Task: estimate the r2SCAN result for neutral antisite Zr on the Hf sublattice in CHfSZr (R3m, No. 160) (28-atom host supercell, chemical potentials taken from the elemental phases).
Answer: formation energy E_f -0.06 eV

Task: estimate the r2SCAN result for Al2Ba6Cu3Ga19 (P1, No. 1) (two solute atoms near each other).
Answer: E_int of the pair (< 0 for attraction) 0.170 eV

Task: estimate the vdW-DF3-opt1 result for the Br4Cs2I2Sn(101) surface (I4/mmm, No. 139) (slab thickness = 12.8 Å).
Answer: ionisation energy 6.04 eV

Q: What does HSE06 give for a P substitutional on S (8-fold site) in HgRb6S4 (P63mc, No. 186) (1 out of 16) (remark: doubtful)?
A: The calculated largest energy gap near the Fermi level is 1.238 eV.

Q: What does LDA give for the (100) surface of CrAsTe (Pca21) (6.3 Å film)?
A: The magnetization M is 1.00 μB per atom.

Q: What does r2SCAN give for the AgBi2Pt(11-20) surface (P-3m1, No. 164) (slab thickness = 8.9 Å)?
A: The density of electronic states g(E) within roughly 0.2 eV on either side of the Fermi level is 0.438 states/eV per atom.

Q: What does r2SCAN give for the (010) surface of TiAl5 (C2/m) (17.1 Å film)?
A: The work function Φ is 3.98 eV.

Task: estimate the r2SCAN result for Ti6V2FePt3N3 (C2/m).
Answer: volume per atom 13.1 Å3/atom

Task: estimate the r²SCAN+rVV10+SOC result for 14H-PbI2 (P3m1).
Answer: volume per atom 42.1 Å3/atom
When PbI2 (R-3m) is measured, the volume is 41.84 Å³/atom (diffraction).

Q: What does evGW0@r²SCAN give for brownmillerite Al2Ca2O5?
A: The calculated largest energy gap near the Fermi level is 6.020 eV and the calculated electronic gap between occupied and empty levels is 6.020 eV.

Q: What does LDA give for HfTaZr (P3m1, No. 156)?
A: The density of electronic states g(E) within roughly 0.4 eV on either side of the Fermi level is 1.344 states/eV per atom.

Q: What does WC give for anti-K2NiF4-type Br2K4O?
A: The E_form is -1.53 eV atom⁻¹.

Task: estimate the LDA result for a neutral N monovacancy in Ca3GaN (Pm-3m, No. 221) (supercell of 35 atoms).
Answer: density of electronic states g(E) within roughly 0.4 eV on either side of the Fermi level 0.735 states/eV per atom

Task: estimate the HISS result for the (100) surface of Pt5Sn (C2/m) (8.3 Å film).
Answer: calculated energy band gap 0.00 eV

Q: What does PBEsol give for PtSnTe (Pca21, No. 29)?
A: The lowest zone-center optical phonon frequency (negative if imaginary) is 70.39 cm⁻¹.

Q: What does r²SCAN+rVV10 give for Ge substituting for Si (site 4 of 4) in ZrTiPd2Si4 (Pm) (25% Ge)?
A: The density of electronic states g(E) within roughly 0.4 eV on either side of the Fermi level is 0.414 states/eV per atom.